Pb2CdS2Se (P3m1), Se_S[0] (next to 3 Cd and 3 Pb), 24 atoms per supercell / DFT-PBE / average displacement of first-nearest-neighbor atoms away from the defect site: 0.048 Å / max. displacement of host atoms: 0.067 Å
TaWO4, slab model of the (100) surface, approximately 10 Å in thickness, {110}-oriented in the parent tetragonal frame, selenium in place of the outermost oxygen / DFT-PBEsol / work function: 4.37 eV
ZnSnO3 (zinc metastannate) (R32), Vac_Sn[0], 40 atoms per supercell / hybrid DFT (HSE06) / calculated largest gap near EF: 1.670 eV / calculated energy gap between occupied and unoccupied states: 0.000 eV / net μ_spin per cell: 4 μ_B / maximum site-projected spin moment: 0.533 μ_B [observed: undoped ZnSnO3 (R-3): band gap 3.7 eV (powder, optical absorption)]
In3AlP3As (Pm), Vac_In[0] (site 1 of 3), 32 atoms per supercell / PBE+D3(BJ) (remark: doubtful: the moment doesn't fit the electron count, so bands are partly filled on this k-mesh) / net μ_spin per cell: 1.35 μ_B / maximum site-projected spin moment: 0.270 μ_B
Ta2Se (P4/nmm), Hf_Ta (8-fold site), 1/16 substitution / r2SCAN+D3(BJ) / ΔE_sub: -1.21 eV
(101)-oriented rutile germanium dioxide surface (P4_2/mnm), 4.8 Å thick film / DFT-PBEsol / IP: 8.25 eV
wurtzite BN, Zn substituting for B, 1 in 24 / DFT-PBE / ΔE_sub: 6.91 eV
FePd (iron palladium) (R-3m), (11-20) face, 4.0 Å thick film / DFT-PBEsol / near-Fermi-level density of states (DOS, window half-width ≈ 0.2 eV): 0.995 states/eV per atom / spin polarization P close to the Fermi level: -66.37 % / maximum site-projected spin moment: 2.975 μ_B
Hf4CN3 (Cmmm) / DFT-PBE / lattice constant a: 6.473 Å / b lattice parameter: 9.150 Å / lattice parameter c: 3.236 Å
Na2Cd3Se2S2 (Cmm2) / DFT-PBEsol / average distance d_avg from Se to the 5 nearest atoms: 2.719 Å
(100)-oriented Ni2Cu5 surface (C2/m), 12.4 Å thick film / DFT-PBEsol / near-Fermi-level density of states (DOS, window half-width ≈ 0.2 eV): 0.641 states/eV per atom
Ti2NP (R-3m) / DFT (LDA) (remark: doubtful: it includes the strain energy of another functional's geometry) / formation energy per atom: -1.63 eV/atom
CoPtSi2 (Pmn2_1), Ag_Pt, 1/8 substitution / DFT (r2SCAN) / near-Fermi-level density of states (DOS, window half-width ≈ 0.4 eV): 0.229 states/eV per atom
(100)-oriented SrPd2P2 surface (I4/mmm), 8.4 Å thick film / DFT (LDA) / calculated band gap: 0.00 eV [observed: bulk SrPd2P2 (ThCr2Si2 type, I4/mmm): band gap 0 eV (a metal, no gap)]
TiMoN2 (P-6m2), neutral Ti-on-Mo antisite, 36-atom cell / DFT-PBE / average displacement of first-nearest-neighbor atoms away from the defect site: 0.000 Å / max. displacement of host atoms: 0.022 Å
Mg4AlNbO8 (I-4), Vac_Mg[0], 28 atoms per supercell / HSE06@PBE / calculated largest gap near EF: 3.178 eV / calculated energy gap between occupied and unoccupied states: 2.117 eV / net μ_spin per cell: 2 μ_B / maximum site-projected spin moment: 0.424 μ_B